Computed values

formula; symmetry; case; measured; theory; remark; result
BiCuOSe; P4/nmm; (102) surface; -; r²SCAN; -; ionization potential (IP) 4.03 eV
rhombohedral AlSe (aluminum selenide); R-3m; -; -; HSE06+D3; -; enthalpy of formation -0.78 eV/atom
MoN; P63/mmc; (10-13) surface; MoN (phase not stated): work function 5.33 eV (capacitor top electrode material); r²SCAN; -; electron work function 3.92 eV
cubic intermetallic Ta6Cu8Be15; Fm-3m; (311) surface; -; r²SCAN; -; γ_surf 2.85 J/m^2
monoclinic Sr3Ni4As4 (strontium nickel arsenide); C2/m; -; -; GGA-PBEsol; relaxed again into space group Immm; ρ(300 K) 67.8 uOhm cm
Ruddlesden–Popper Sr3Ru2O7; I4/mmm; -; -; r²SCAN; -; "smallest unscreened plasma frequency for any polarisation direction 0.25 eV; plasma frequency maximized over polarization directions 3.45 eV; ω_p (E ∥ a) 3.45 eV; ħω_p,b 3.45 eV; unscreened plasma frequency along c 0.25 eV; rms Fermi velocity 5.08 10⁵ m/s"
Ti4Co3; R-3; -; -; r²SCAN; -; V/N 13.8 Å³ per atom
zincblende ZnSe; -; (110) surface; ionisation energy 6.82 eV ((110) face); r²SCAN; -; ionization potential (IP) 5.94 eV
tetragonal YCo2B2 (yttrium cobalt boride); I4/mmm; -; volume 11.84 Å³/atom (diffraction); r²SCAN+rVV10; -; V/N 11.6 Å³ per atom
triclinic PbAu2F8 (lead gold fluoride); P-1; -; -; r²SCAN+rVV10; -; enthalpy of formation -1.50 eV/atom
tetragonal intermetallic MnFeGa2; P4/mmm; -; -; r²SCAN; -; enthalpy of formation -0.18 eV/atom
BaSrV4N8; P-31m; -; -; r²SCAN; -; V/N 14.8 Å³ per atom
La3ZnGa2; P-3m1; (10-10) surface; -; r²SCAN; -; γ_surf 0.92 J/m^2
monoclinic ordered CuAlTe0.5S1.5; C2; (20-1) surface; -; r²SCAN; -; γ_surf 0.48 J/m^2
Li2Fe3F8; P-1; -; -; HSE; -; computed bandgap energy 3.82 eV
monoclinic Cu2InS3 (copper indium sulfide); Cc; -; -; r²SCAN; -; magnetic moment per atom 0.00 μB per atom
orthorhombic TaNbB3 (tantalum niobium boride); Cmcm; -; -; isotropic Eliashberg theory in r²SCAN; -; r2SCAN-based critical temperature within the isotropic Migdal–Eliashberg formalism 1.2 K
Sc4ZrN4; R-3m; spin-orbit: if heavy; -; r²SCAN; -; "logarithmic average phonon frequency ω_log 38.9 meV; r2SCAN London penetration depth λ_L in the clean limit, including any SOC correction 70 nm; intrinsic coherence length ξ_0 (r²SCAN, SOC-corrected where applicable) 317 nm; relative spread of the superconducting gap over the Fermi surface (r2SCAN, with any SOC correction) 36 %; λ_ep⟨(ħω)²⟩ in r²SCAN, including any correction for spin–orbit coupling 873 meV²"
orthorhombic CuCdAlTe3 (copper cadmium aluminum telluride); C2221; temperature: 300; -; Boltzmann equation in r²SCAN; -; "average lattice thermal conductivity at 300 K from the Boltzmann transport equation with r2SCAN 4.36 W/m-K; minimum over directions of the lattice thermal conductivity κ_l at 300 K from r2SCAN Boltzmann transport 3.34 W/m-K; ratio of κ_L in the most conductive direction to that in the least conductive at 300 K (Boltzmann transport, r²SCAN) 1.48; r2SCAN average phonon linewidth-to-frequency ratio at 300 K 1.4 %"
tetragonal intermetallic Hf2Ta2Rh; I4/mmm; (107) surface; -; r²SCAN; -; γ_surf 2.24 J/m^2
trigonal PbCu2SiS4; P3221; -; PbCu2SiS4 (α, trigonal): density 5.0664 g/cm³ (calculated from X-ray cell); HSE06+D3; -; "computed minimum direct band gap 2.47 eV; crystallographic density D_x 5.29 g cm⁻³; energy above the lowest-energy combination of other phases -4 meV per atom"
Na2SiSe3; Cmc21; -; -; r²SCAN; -; V/N 27.8 Å³ per atom
chalcopyrite CdGeAs2; -; (103) surface; -; r²SCAN+rVV10; -; γ_surf 0.75 J/m^2
monoclinic Ca2LaRuO6 (calcium lanthanum ruthenium oxide); Pc; -; -; r²SCAN with the gap of HSE06, with independent particles; -; "thin-film extinction coefficient (k) at λ = 365 nm 0.28; refractive index n of the film at 365 nm 2.43"